crystal  symmetry  experimental value  method  remark  result
NaMnVO4  #9  -  PBE+U  -  magnetic moment 0.00 Bohr magnetons per atom
USeS  #189  -  r²SCAN  -  density 8.73 g/cm³; energy above the convex hull of competing phases 22 meV atom⁻¹; cohesive energy 5.35 eV atom⁻¹; density of states at the Fermi level 0.04 per eV per atom
Th2Sn  #140  -  r²SCAN  -  formation energy from the elements -0.51 eV atom⁻¹
KHgO  I4/mmm  -  r²SCAN+rVV10  -  mean atomic volume 23.3 Å^3/atom
UAsTe  #139  ordered moment 1.59 μB (for U, at liquid helium temperature, by neutron diffraction), saturation moment per atom 0.43 μB (magnetization)  r²SCAN+rVV10  the magnetic order is undecided  largest local moment 2.30 μ_B; μ_0M 0.00 T; magnitude of the spin polarisation of the Fermi-level density of states 0.0 %; energetic preference for ferromagnetism over the lowest-lying alternative ordering -2 meV per magnetic atom
U2BC  P21/m  -  r²SCAN  -  density 14.47 g/cm³; energy above the convex hull of competing phases 205 meV atom⁻¹; cohesive energy 6.38 eV atom⁻¹; density of states at the Fermi level 0.96 per eV per atom
LiFeSe2  I-42d  -  r²SCAN  -  largest local moment 3.50 μ_B; μ_0M 0.00 T; energetic preference for ferromagnetism over the lowest-lying alternative ordering -443.3 meV per magnetic atom
Ca5Sn3  #193  -  r²SCAN+rVV10  -  computed energy band gap 0.00 eV
LiYFeH6  F-43m  -  r²SCAN  -  density 3.61 g/cm³; energy above the convex hull of competing phases -99 meV atom⁻¹; cohesive energy 3.25 eV atom⁻¹
FeO  #14  FeO (Fm-3m): ordered moment 4.03 μB (for Fe, for the composition Fe₀.₉₉O, at 8 K, by neutron diffraction, on a powder)  r²SCAN+U  -  largest local moment 3.30 μ_B; μ_0M 0.00 T; energetic preference for ferromagnetism over the lowest-lying alternative ordering -81.6 meV per magnetic atom
NaTl2LuF6  I4/m  -  r²SCAN  -  electronic contribution to the dielectric constant from r2SCAN 2.73
RbKPdAs2  #63  -  HSEsol  -  computed minimum direct band gap 1.77 eV; density 4.46 g/cm³; energy above the convex hull of competing phases -10 meV atom⁻¹
BaMgMn4As4  #107  -  r²SCAN  -  computed energy band gap 0.00 eV
Na2NiO2  #12  -  r²SCAN+rVV10  -  magnetic moment 0.00 Bohr magnetons per atom
GdHO  #62  -  GGA-PBE  -  largest local moment 6.78 μ_B; μ_0M 0.00 T; energetic preference for ferromagnetism over the lowest-lying alternative ordering -11 meV per magnetic atom
RbNaIn2Te4  #97  -  HSE  -  computed energy band gap 1.67 eV